Crystal, Space group, Case, Method, Remark, Result, measured
ordered W0.5Mo0.5S2, P-6m2, "+3% uniaxial strain along [11-20], other dimensions held", GFN1-xTB (tight binding), doubtful: it relaxed to a cell whose proportions differ from the given one's by over 8%, theoretical direct band gap 0.941 eV, "unstrained W0.5Mo0.5S2 (alloy, 2H, P63/mmc): smallest direct gap 1.94 eV (80 K, reflectance spectroscopy)"
rhombohedral BiAlO3, R3c, "+2.4% uniaxial strain along [0001], other dimensions held", DFT (PBEsol), doubtful, first-shell O bond distance (max.) 1.996 Å, -
InGaAl4N6, P3m1, +0.8% biaxial strain in the (11-20) plane, HSE06@PBE, -, theoretical band-gap energy 2.50 eV, -
Nb2MoN3, P-6m2, +3% uniaxial strain along [1-100], r2SCAN meta-GGA, -, a 3.011 Å; cell parameter along the c axis 16.55 Å; theoretical density 8.440 g/cm³; mean distance to the closest neighbouring atom 2.176 Å; shortest bond length from Nb to its first coordination sphere 2.198 Å; first-shell Nb bond distance (max.) 2.242 Å, -
PbGe, F-43m, on the lattice of PbSn, DFT (PBE), -, mean distance to the closest neighbouring atom 2.972 Å; average nearest-neighbor distance at the 4-coordinate Ge site 2.972 Å, -
indium(I) iodide (InI), Fm-3m, -, SCAN, -, ΔE_f -0.60 eV per atom, "InI (Cmcm): formation enthalpy -116.3 kJ/mol, or -0.6027 eV/atom (298 K)"
tungsten trioxide (WO3), P4/nmm, -, PET-MAD-S 1.6 (machine-learned potential), -, Debye temperature Θ_D from the average sound velocity 483.6 K, "WO3 (phase not stated): Debye temperature 380 K (1 to 55 K, calorimetric, heat capacity)"
W3ReS2Se6, Pm, +1.5% biaxial strain in the (001) plane, DFT-LDA, -, "near-Fermi-level density of states (DOS, window half-width ≈ 0.4 eV) 0.221 states/eV per atom", -
MoAl3, I4/mmm, +0.8% uniaxial strain along [110], EAM (force field), doubtful: it relaxed to a cell whose proportions differ from the given one's by over 8%, volume per atom 17.1 Å³/atom, unstrained MoAl3 (Cm): volume 15.11 Å³/atom (diffraction)
ordered Ge0.1Si0.9, I-4, -, Tersoff (force field), -, bulk modulus K 95 GPa, -
Nb2CN, P4/mmm, +4.5% uniaxial strain along [100], r2SCAN meta-GGA, -, cell parameter along the c axis 4.417 Å; theoretical density 7.858 g/cm³; mean distance to the closest neighbouring atom 2.209 Å; shortest bond length from N to its first coordination sphere 2.209 Å; first-shell N bond distance (max.) 2.253 Å; mean strain normal to the load axis -1.246 %, -
MoFeGa, I4mm, "+3.6% uniaxial strain along [001], other dimensions held", SevenNet-0 (machine-learned potential), doubtful: it relaxed to a cell whose proportions differ from the given one's by over 8%, energy relative to the unstrained structure 10.81 meV per atom; uniaxial normal stress (compression negative) 6.171 GPa, -